DFT results

Q: What does HSE06 give for Au1 Cu3 I4 (space group P-43m)?
A: The calculated band gap is 2.01 eV.

Task: estimate the HSE06 result for Rb2S (space group Pnma).
Answer: calculated band gap 3.12 eV

Q: What does r²SCAN give for Au1 N2 Th2 (space group P-3m1)?
A: The calculated band gap is 0.00 eV.

Q: What does HSE06 give for SrDyAlO4 (space group I4mm) (remark: 4f levels left out)?
A: The calculated band gap is 5.32 eV.

Q: What does HSE06 give for F7 La1 Zr1 (space group P2<sub>1</sub>)?
A: The calculated band gap is 8.59 eV.

Q: What does HSE06 give for Cs2KScF6 (space group Fm-3m)?
A: The calculated band gap is 9.17 eV.

Q: What does HSE06 give for Cl1 Dy1 O1 (space group P4/nmm) (remark: 4f levels left out)?
A: The calculated band gap is 6.42 eV.
Experimentally, Cl1 Dy1 O1 (P4/nmm) has an optical gap of 5.72 eV (tetragonal PbFCl-type, powder, diffuse reflectance spectroscopy).

Q: What does optB86b-vdW give for Ca3 Cl2 Cu2 O4 (space group I4/mmm)?
A: The calculated band gap is 0.00 eV.
Measurements on Ca3 Cl2 Cu2 O4 (I4/mmm) find a band gap of 1.4 eV (single crystal, 77 K, scanning tunnelling spectroscopy).

Task: estimate the QSGW result for chalcopyrite MgSiP<sub>2</sub>.
Answer: calculated band gap 2.62 eV
In the lab, it shows a band gap of 2.34 eV (chalcopyrite, UV-vis-NIR transmittance).

Q: What does HSE06 give for Ge2 O6 Si1 (space group C2)?
A: The calculated band gap is 6.07 eV.

Q: What does G0W0 with spin-orbit coupling give for KBaInBr4 (space group Cc)?
A: The calculated band gap is 5.14 eV.

Q: What does HSE06 give for Al1 I1 Sb1 (space group P-3m1)?
A: The calculated band gap is 1.51 eV.